Calculated properties

At the vdW-DF2 level, Al substituting for Zn in SrZn2P2 [I4/mmm] (1 in 10) shows a substitution energy of -0.02 eV.
At the PBEsol level, a slab cut parallel to the (10-10) plane of Nb2IrAl3 intermetallic (film thickness ~9 Å, plane indexed on the ordered lattice, Co replacing the outermost Al atoms) shows an electronic DOS in a window of about ±0.2 eV centered on the Fermi energy of 0.724 states/eV per atom, a spin polarisation of the electronic states near the Fermi level of -35.72 % and a largest atomic spin magnetic moment of 1.418 μ_B.
At the r2SCAN+rVV10 level, a neutral vacancy on the cobalt sublattice in Hf3RhCo2 intermetallic [P4/mmm, no. 123] (cell size N_atoms = 24) shows an electronic DOS in a window of about ±0.4 eV centered on the Fermi energy of 0.588 states/eV per atom, a spin polarisation of the electronic states near the Fermi level of 40.98 %, a net magnetic moment of the simulation cell (spin only) of 7.232 μ_B and a largest atomic spin magnetic moment of 1.519 μ_B.
According to HSE06, Cd3Se3TeZn [Pm, no. 6] has a cell length a of 7.093 Å, a b-axis lattice constant of 4.348 Å and a cell parameter along the c axis of 7.515 Å.
At the PBEsol level, the (001) facet of Nb2VAu2 intermetallic [I4/mmm, no. 139] (7.6 Å thick layer) (remark: doubtful) shows an electronic DOS in a window of about ±0.2 eV centered on the Fermi energy of 1.116 states/eV per atom.
At the r2SCAN level, the (10-10) facet of yttrium gold oxide YAuO2 [R-3m, no. 166] (10.2 Å thick layer) shows a calculated energy gap of 0.00 eV.
According to r2SCAN, spinel MgSc2Se4 [Fd-3m] has a calculated largest spacing between adjacent energy levels near the Fermi level of 1.530 eV and a calculated E_gap (HOMO-LUMO) of 1.530 eV. In the lab, it shows a band gap of 2.3 eV (powder, optical absorption).
According to r2SCAN, Co substituting for Ni in ScTiIrNi [F-43m] (1 in 8) (remark: doubtful) has a cell length a of 6.237 Å, a doped-site bond distance d_avg, averaged over the 8 nearest neighbours of 2.697 Å and a relative change in mean atomic volume of 0.106 %.
At the r2SCAN+rVV10 level, Ga23GeSe12S12 [P31m] (remark: doubtful) shows a largest atomic spin magnetic moment of 0.051 μ_B.
At the CAM-B3LYP+SOC level, α-P2Zn3 [P4_2/nmc, no. 137] shows a calculated largest spacing between adjacent energy levels near the Fermi level of 3.683 eV and a calculated E_gap (HOMO-LUMO) of 3.683 eV. In the lab, it shows a band gap of 1.5 eV (300 K, direct).
At the r2SCAN level, a neutral vacancy on the silicon sublattice in C2SSiTi4 [P-6m2, no. 187] (cell size N_atoms = 32) shows a mean outward NN displacement Δr around the defect of 0.019 Å and a maximum host-atom displacement Δr_max of 0.169 Å.
At the GAM level, Ca2Rh3NiGa4 [P-4m2] shows an electronic DOS in a window of about ±0.4 eV centered on the Fermi energy of 0.407 states/eV per atom.
At the optB88-vdW level, the (110) facet of potassium rhenium hydride K3ReH6 [Fm-3m, no. 225] (9.0 Å thick layer) shows a largest atomic spin magnetic moment of 1.272 μ_B.
At the WC level, neutral technetium on the thallium site in thallium technetium chloride Tl2TcCl6 [Fm-3m, no. 225] (cell size N_atoms = 36) (remark: doubtful: the average over energy may be far from the value at the Fermi level itself, and can even change the other way) shows an electronic DOS in a window of about ±0.4 eV centered on the Fermi energy of 0.945 states/eV per atom.
At the r2SCAN+SOC level, the (100) facet of calcium platinum phosphide CaPt3P [I4mm, no. 107] (8.0 Å thick layer) shows a surface energy of 1.23 J/m².
At the r2SCAN+D3(BJ)-ATM level, B5CMo10 [Cmme, no. 67] (intermediate pair configuration) shows an electronic DOS in a window of about ±0.4 eV centered on the Fermi energy of 0.517 states/eV per atom.
According to r2SCAN, NbIrCo2 intermetallic [P4/mmm, no. 123] has a cell length a of 3.730 Å and a cell parameter along the c axis of 3.692 Å.
At the LDA level, a freestanding sheet of PtSSe [P-3m1, no. 164] (1 ML) shows a calculated min. direct gap of 1.593 eV.
According to PBEsol, the (110) facet of TiTa4Mn5 intermetallic [P4/mmm, no. 123] (4.3 Å thick layer) has a magnetic moment of 0.47 μB per atom.
According to r2SCAN, the (11-20) facet of beryllium hafnium silicide BeHfSi [P6_3/mmc, no. 194] (3.7 Å thick layer) has a calculated energy gap of 0.00 eV.
At the vdW-DF2 level, the neutral magnesium self-interstitial in magnesium cadmium mercury telluride MgCd2HgTe4 [Pm, no. 6] (32-atom supercell, referenced to the pure elements) (remark: doubtful: it includes the strain energy of another functional's geometry) shows an energy of formation of 0.16 eV.
At the PET-OMat-S (machine-learned potential) level, the (101) facet of FeBi2 intermetallic [I4/mcm, no. 140] (10.9 Å thick layer) shows a surface energy of 0.33 J/m².
At the r2SCAN level, a (010)-oriented BF6K2 surface [Cm, no. 8] (10.4 Å thick layer) shows a ⟨d_NN⟩ of 1.804 Å, a film thickness t from the outermost nuclear positions of 10.88 Å and a smallest interatomic separation of 1.390 Å.
According to PBEsol, a neutral vacancy on the gold sublattice (next to 9 Au and 3 In) in Au2Ag2In intermetallic [R3m, no. 160] (cell size N_atoms = 35) has an electronic DOS in a window of about ±0.4 eV centered on the Fermi energy of 0.326 states/eV per atom.
According to LDA, the (110) facet of Nb2CrMn intermetallic [Fm-3m, no. 225] (4.3 Å thick layer) has a magnetic moment of 0.67 μB per atom.
According to PBEsol, a neutral O vacancy (2-fold site) in BaCa2As2O8 [R-3] (26-atom cell, from the pure elements) has an energy of formation of 2.58 eV.
At the HSE06 level, a (110)-oriented rocksalt ScSe surface (3.8 Å thick layer) shows an electronic DOS in a window of about ±0.2 eV centered on the Fermi energy of 0.615 states/eV per atom.
According to LDA, a neutral O vacancy (site 4 of 4) in GeSiO4 [Pc] (24-atom cell, from the pure elements) (remark: doubtful: it includes the strain energy of another functional's geometry) has an energy of formation of 3.28 eV.
According to r2SCAN, the (100) surface of In4GaP2As3 [C2] (18.7 Å film) has a surface energy of 0.95 J/m².
According to LDA, Sr3PtAl3Sn2 intermetallic [P-62m, no. 189] has an electronic DOS in a window of about ±0.4 eV centered on the Fermi energy of 0.464 states/eV per atom.
At the HSE06 level, the (110) facet of AgZn2Ga intermetallic [P4/mmm, no. 123] (4.8 Å thick layer) shows a calculated energy gap of 0.00 eV.
According to BEEF-vdW, the (110) facet of Ca2LaZn3 intermetallic [P4/mmm, no. 123] (10.2 Å thick layer) (remark: doubtful: it includes the strain energy of another functional's geometry) has a surface energy of 0.72 J/m².